DFT results

formula & symmetry & system & method & remark & result & lab value \\
\hline
tetragonal YScO2H2 & P-4m2, #115 & - & r2SCAN & without LO-TO splitting & highest phonon wavenumber at q = 0 (without LO–TO splitting) 1253 cm⁻¹ & - \\
tetragonal ordered Ga0.5Al0.5N & P4/mmm, #123 & +1.5% [100] uniaxial strain & PBEsol & - & strain-induced change in total energy 2.738 meV per atom; uniaxial normal stress (compression negative) 6.534 GPa & - \\
rhombohedral In2GaAl2As5 & R3m, #160 & - & PET-MAD-S 1.6 (machine-learned potential) & - & elastic constant C44 29.49 GPa; Poisson's ratio (Hill) 0.274; estimated Vickers hardness (empirical correlation) 4.938 GPa; speed of sound (longitudinal, polycrystalline) 4.665 km s⁻¹; transverse sound velocity vt of the polycrystalline aggregate 2.604 km s⁻¹; θD^el 294.9 K & - \\
ScGaAl2N4 & Pm & -1.5% biaxial strain in the (100) plane & DD-RSH-CAM & - & computed band-gap energy 5.0 eV & - \\
Sc3C2 & P-3m1 & - & HSE06 & - & volume per atom 17 Å³/atom & - \\
tetragonal NiB & I41/amd, #141 & - & LDA & - & formation energy -0.3 eV atom⁻¹ & NiB (Cmcm): formation enthalpy -46 kJ/mol, or -0.2384 eV/atom (quoted from thermochemical reference data) \\
rhombohedral Cd2Mg2S3Te & R3m, #160 & - & r2SCAN & doubtful: two programs disagree under PBEsol & κL,c(300 K) 1.845 W/m·K & - \\
rhombohedral SrPbF6 & R-3m, #166 & - & PBEsol+U & - & volume per atom 14 Å³/atom & SrPbF6 (P42/mmc): volume 15.20 Å³/atom (diffraction) \\
orthorhombic CsRb2KH4 & Cmmm, #65 & - & LDA & - & formation energy -0.3 eV atom⁻¹ & - \\
tetragonal SrMgTiPt2 & I-4m2, #119 & - & r2SCAN+SOC & - & volume per atom 21 Å³/atom & - \\
trigonal Cu3AlNi2 & P3m1, #156 & - & PET-OMat-S (machine-learned potential) & - & volume per atom 12 Å³/atom & - \\
cubic Si4Ge3C & P-43m, #215 & - & OFR2 & - & volume per atom 18 Å³/atom & - \\
cubic SrSi2 & - & - & PET-OMAD-S (machine-learned potential) & - & bulk modulus 58 GPa & bulk modulus 50.3 GPa (SrSi2 type) \\
orthorhombic LaBiIn2O6 & Imm2, #44 & - & PBEsol & doubtful & hole effective mass mh* harmonically averaged over directions 3.229 m₀ & - \\
AlBNP & P3m1 & - & SCAN & - & volume per atom 11 Å³/atom & - \\
monoclinic SrCaBi4O8 & Cm, #8 & +2.4% (100) biaxial strain, out-of-plane dimension fixed & r2SCAN+D3(BJ) & - & strain-induced change in total energy 6.408 meV per atom; average in-plane stress (σxx + σyy)/2 (tensile > 0) 2.338 GPa & - \\
HfSSe & P21/m & - & HSE06 & - & computed band-gap energy 1.4 eV & - \\
rhombohedral Hg3Pb2Se5 & R3m, #160 & - & PBEsol & - & volume per atom 32 Å³/atom & - \\
orthorhombic LuNi4Sn & Cmmm, #65 & - & r2SCAN & - & lowest optical-branch frequency at the BZ center (negative for an imaginary mode) 71.92 cm⁻¹ & - \\
PbH2CdO2Cl2 & P3m1 & - & HSE06 & - & formation energy -1.1 eV atom⁻¹ & - \\
monoclinic SrCd2C3N6 & C2/m, #12 & - & LDA & - & formation energy -0.4 eV atom⁻¹ & - \\
orthorhombic Ca2NiAuIn4 & Amm2, #38 & - & HSE06 & - & bulk modulus 61 GPa & - \\
tetragonal NaCuC2 & P4/mmm, #123 & - & mBJ & - & hole effective mass mh* harmonically averaged over directions 1.832 m₀ & - \\
Nb2GaC MAX phase & - & +2.4% (10-10) biaxial strain, out-of-plane dimension fixed & GAM & - & electronic DOS in a window of about ±0.2 eV centered on the Fermi energy 0.427 states/eV per atom; strain-induced change in total energy 20.00 meV per atom; average in-plane stress (σxx + σyy)/2 (tensile > 0) 9.236 GPa & - \\